First-principles data

At the GFN1-xTB (tight binding) level, Mo3ReS8 in Pmm2, No. 25 (+1% uniaxial strain parallel to [010]) (remark: doubtful: it relaxed to a cell whose proportions differ from the given one's by over 8%) shows a cell volume per atom of 18 Å³ per atom.

At the DFT-LDA level, 1T-HfS2 shows a cell volume per atom of 21 Å³ per atom.

According to PBE+D3(BJ), BiSbTe2 in P3m1, No. 156 has a cell volume per atom of 32 Å³ per atom.

According to GGA-PBE, IrPtNiAl3 in P4mm, No. 99 has a cell volume per atom of 14 Å³ per atom.

At the DFT-LDA level, Ga3Al2Sb2As3 in R3m, No. 160 shows a cell volume per atom of 25 Å³ per atom.

According to GGA-PBE, AuBe in Pm-3m has a cell volume per atom of 13 Å³ per atom. Measurements on AuBe (P213) find a volume of 12.71 Å³/atom (diffraction).

At the PET-MAD-S 1.6 (machine-learned potential) level, Cs2LiAlI6 in P4/mmm, No. 123 shows a cell volume per atom of 40 Å³ per atom.

At the GGA-PBEsol level, epsilon-TaN in P-62m, No. 189 shows a cell volume per atom of 11 Å³ per atom. When it is measured, the volume is 11.34 Å³/atom (diffraction).